rutile-type RuO2: calculated and measured properties

### Bulk modulus
| source | value | notes |
|---|---|---|
| PET-OMAD-S (machine-learned potential) | 263.9 GPa | calculated |
| GFN1-xTB (tight binding) | 172.1 GPa | calculated |
| WC | 287.4 GPa | calculated |
| DFT (PBEsol) | 284.8 GPa | calculated |
| DFT-LDA | 311.4 GPa | calculated |
| PET-OMat-S (machine-learned potential) | 258 GPa | calculated |
| MACE-MPA-0 (machine-learned potential) | 226.7 GPa | calculated |
| HSE06 hybrid DFT | 302.4 GPa | calculated |
| PET-MAD-S 1.6 (machine-learned potential) | 244.4 GPa | calculated |
| DFT (PBE) | 256 GPa | calculated |
| r2SCAN meta-GGA | 264 GPa | calculated |
| experiment | 270 GPa | - |

### Resistivity at 300 K
| source | value | notes |
|---|---|---|
| DFT (PBEsol) | 39.6 μΩ cm | calculated |
| r2SCAN meta-GGA | 32.05 μΩ cm | calculated |
| experiment | 28 μΩ cm | 295 K |
| experiment | 35 μΩ cm | rutile, single crystal, 295 K |
| experiment | 40 μΩ cm | 298 K |

### Volume
| source | value | notes |
|---|---|---|
| DFT (PBE) | 10.65 Å³/atom | calculated |
| r2SCAN meta-GGA | 10.43 Å³/atom | calculated |
| HSE06 hybrid DFT | 10.2 Å³/atom | calculated |
| MS-B86bl | 10.59 Å³/atom | calculated |
| B3LYP | 10.77 Å³/atom | calculated |
| DFT-LDA | 10.08 Å³/atom | calculated |
| DFT (PBEsol) | 10.29 Å³/atom | calculated |
| SevenNet-0 (machine-learned potential) | 10.8 Å³/atom | calculated |
| HSE12s | 10.09 Å³/atom | calculated |
| mBEEF | 10.37 Å³/atom | calculated |
| PBE0 | 10.44 Å³/atom | calculated |
| GFN1-xTB (tight binding) | 10.55 Å³/atom | calculated |
| r²SCAN+D3(BJ)-ATM | 10.35 Å³/atom | calculated |
| HISS | 10.15 Å³/atom | calculated |
| experiment | 10.46 Å³/atom | diffraction |
| experiment | 10.45 Å³/atom | diffraction |

### Lattice constant a
| source | value | notes |
|---|---|---|
| r2SCAN meta-GGA | 4.482 Å | calculated |
| rev-vdW-DF2 | 4.493 Å | calculated |
| optB86b-vdW | 4.49 Å | calculated |
| DFT (PBEsol) | 4.466 Å | calculated |
| PBE0 | 4.497 Å | calculated |
| r²SCAN+D4 | 4.487 Å | calculated |
| BLYP | 4.58 Å | calculated |
| r²SCAN+D3 | 4.486 Å | calculated |
| HSE06 hybrid DFT | 4.497 Å | calculated |
| SCAN | 4.497 Å | calculated |
| B3LYP | 4.546 Å | calculated |
| r²SCAN0 | 4.48 Å | calculated |
| DFT-LDA | 4.425 Å | calculated |
| DFT (PBE) | 4.524 Å | calculated |
| experiment | 4.519 Å | tetragonal, TiO2 type |

### Band gap
| source | value | notes |
|---|---|---|
| r²SCANh | 0.31 eV | calculated |
| DFT-LDA | 0.00 eV | calculated |
| DFT (PBEsol) | 0.00 eV | calculated |
| HSE06 hybrid DFT | 0.00 eV | calculated |
| TASK | 0.00 eV | calculated |
| revTPSS | 0.00 eV | calculated |
| r²SCAN+D3 | 0.00 eV | calculated |
| r²SCAN+SOC | 0.00 eV | calculated |
| r²SCAN+D3(BJ)-ATM | 0.00 eV | calculated |
| PBE0 | 1.46 eV | calculated |
| revPBE+D3 | 0.00 eV | calculated |
| BEEF-vdW | 0.00 eV | calculated |
| r2SCAN meta-GGA | 0.00 eV | calculated |
| MS-B86bl | 0.00 eV | calculated |
| experiment | 0 eV | rutile, metallic, no gap |

### Lattice constant c
| source | value | notes |
|---|---|---|
| DFT-LDA | 3.074 Å | calculated |
| DFT (PBE) | 3.12 Å | calculated |
| AM05 | 3.086 Å | calculated |
| rev-vdW-DF2 | 3.118 Å | calculated |
| revTPSS | 3.119 Å | calculated |
| PBE0 | 3.098 Å | calculated |
| DFT (PBEsol) | 3.093 Å | calculated |
| r2SCAN meta-GGA | 3.108 Å | calculated |
| HSE06 hybrid DFT | 3.095 Å | calculated |
| B3LYP | 3.128 Å | calculated |
| HSEsol | 3.079 Å | calculated |
| r²SCAN+rVV10 | 3.108 Å | calculated |
| rVV10 | 3.157 Å | calculated |
| SCAN | 3.105 Å | calculated |
| experiment | 3.106 Å | - |
| experiment | 3.11 Å | tetragonal |
| experiment | 3.12 Å | C4 (rutile) type |